First-principles data

PET-OMat-S (machine-learned potential) predicts that FeV2InN (P4/mmm, tetragonal) (lattice fixed to that of FeCo2InN) has a Voigt–Reuss–Hill shear modulus of 107.0 GPa, a Young's modulus (Voigt–Reuss–Hill average) of 282.8 GPa, a C11 of 489.0 GPa, a C12 of 174.8 GPa, a C13 of 165.6 GPa and a C33 of 393.9 GPa.

r2SCAN meta-GGA predicts that Mn2IrCo2PdAl2 (Pmmm, orthorhombic) (remark: doubtful: it includes the strain energy of another functional's geometry) has an E − E(P-4m2 ordering) of 31.41 meV/atom.

DFT (PBEsol) gives CuHfF6 (R-3, rhombohedral) a ρ of 4.846 g/cm^3, an average nearest-neighbor distance ⟨d_NN⟩ of 1.988 Å, an a of 5.533 Å, a c-axis lattice parameter of 13.80 Å and a mean distance d_avg of the 6 nearest atoms from the Cu site of 2.000 Å.

r2SCAN meta-GGA gives KLiVF6 (P312, trigonal) a net magnetization of 0.11 μ_B/atom.

DFT-LDA gives Ir7RhNi2 (P3m1) a theoretical band gap of 0.00 eV.

GLLB-SC gives carbon ditelluride (Pbcn, orthorhombic) (at 0.5 gigapascals) (remark: doubtful) an electron band mass of 0.63 mₑ.

DFT-LDA gives C16H11ClO (P1, triclinic) (remark: doubtful: it includes the strain energy of another functional's geometry) a ΔE_f of -0.08 eV per atom.

DFT (PBEsol) predicts that V3O (I-42m) has a lowest optical-branch frequency at the BZ center (negative for an imaginary mode) of 111.4 cm⁻¹.

DFT (PBE) predicts that Mn5CuBi3 (P63/mcm, hexagonal) has a net magnetization of 1.89 μ_B/atom.

HSE06 hybrid DFT gives Co4PtCu (P-6, hexagonal) a net magnetization of 1.38 μ_B/atom.

DFT (PBEsol) gives Sn8Ge3Pb5 (Pm, monoclinic) an electronic DOS in a window of about ±0.4 eV centered on the Fermi energy of 0.185 states/eV per atom.

r²SCAN-L gives Ga2AlBP3Sb (P3m1, trigonal) an electronic DOS in a window of about ±0.2 eV centered on the Fermi energy of 0.131 states/eV per atom.

DFT-LDA gives Co2Pt2PdNi (P4mm, tetragonal) a net magnetization of 0.87 μ_B/atom.

LDA+U predicts that SrCa4Mg (P4/mmm, tetragonal) has a theoretical band gap of 0.00 eV.

BLYP+D3 predicts that Zn4SnSiO8 (P3m1, trigonal) has a ΔE_f of -1.75 eV per atom.

HSE03 predicts that C2CuN2Se2 (C2/m, monoclinic) has a largest on-site spin moment of 0.375 Bohr magnetons.

PBEsol+DMFT predicts that NbCo4Al3 (I4/mmm, tetragonal) has a largest persistent d-electron local moment in the paramagnet of 0.339 Bohr magnetons, an instantaneous d-shell moment (maximum over sites) of 1.699 Bohr magnetons and an effective mass enhancement of 1.643.

DFT (PBEsol) gives Ti2Al2C3 (C2/m, monoclinic) a ΔE_f of -0.36 eV per atom.

MACE-MPA-0 (machine-learned potential) predicts that TaRu3O8 (C2/m, monoclinic) (at 5 gigapascals) has a mean atomic volume of 11.0 Å³/atom.

HSE06 hybrid DFT predicts that LaIr2Sn2 (I4/mmm, tetragonal) has a ΔE_f of -0.66 eV per atom.

DFT (PBEsol) predicts that Na2BiFeO4 (P2/m, monoclinic) (lattice fixed to that of Na2TlFeO4) (remark: doubtful) has an electron band mass of 2.90 mₑ.

DFT (PBEsol) gives Cu3AsS4 (I-42m) (+2.4% biaxial strain in the (100) plane) a mean atomic volume of 18.1 Å³/atom. As measured, unstrained Cu3AsS4 (Pmn21) has a volume of 18.27 Å³/atom (diffraction).

revM06 predicts that pyrochlore-type indium pyrosilicate (biaxial ε_∥ = +1%, (001) plane) has a theoretical smallest valence-to-conduction band gap at the same k-point of 6.255 eV.

DFT-LDA gives CdCu7O8 (P3m1) (remark: doubtful: it includes the strain energy of another functional's geometry) a ΔE_f of -0.62 eV per atom.

PBEsol+DMFT predicts that RbCrSe2O8 (P-3) (on the lattice of RbCrS2O8) has a largest persistent d-electron local moment in the paramagnet of 2.918 Bohr magnetons and an instantaneous d-shell moment (maximum over sites) of 3.059 Bohr magnetons.

PBEsol+SOC gives SmCoGe (P4/nmm) a net magnetization of 2.00 μ_B/atom.

r2SCAN meta-GGA predicts that Sr2MgGa2As4 (C2/m, monoclinic) has an electronic DOS in a window of about ±0.2 eV centered on the Fermi energy of 0.078 states/eV per atom.

r2SCAN meta-GGA predicts that W (Fd-3m) (+2.25% biaxial strain in the (001) plane, other dimensions held) has an electronic DOS in a window of about ±0.2 eV centered on the Fermi energy of 1.405 states/eV per atom, an E(ε) − E(0) of 29.63 meV/atom and a half-trace of the in-plane stress tensor (compression negative) of 12.16 GPa.

r2SCAN meta-GGA predicts that AuCu4 (I4/mmm, tetragonal) has an electronic DOS in a window of about ±0.2 eV centered on the Fermi energy of 0.286 states/eV per atom, a Voigt–Reuss–Hill shear modulus of 37.48 GPa, a Young's modulus (Voigt–Reuss–Hill average) of 104.2 GPa, a C11 of 203.8 GPa, a C12 of 128.8 GPa and a C13 of 152.4 GPa.

SevenNet-l3i5 (machine-learned potential) predicts that Ca6SSe3Te2 (C2/m, monoclinic) has a Voigt–Reuss–Hill shear modulus of 23.25 GPa, a Young's modulus (Voigt–Reuss–Hill average) of 59.23 GPa, a polycrystalline Poisson's ratio ν (Hill average) of 0.274, an isotropic aggregate V_P of 4.447 km/s, a v_t (polycrystal) of 2.481 km/s and an elastic-constant Debye temperature T_D of 270.8 K.

PBEsol+DMFT gives CrPt7 (I4/mmm) (-3% uniaxial strain along [001]) a largest persistent d-electron local moment in the paramagnet of 3.319 Bohr magnetons and an instantaneous d-shell moment (maximum over sites) of 3.603 Bohr magnetons.

Stillinger-Weber (force field) gives Zn3SeTe2 (Cc, monoclinic) a B_0 of 69 GPa.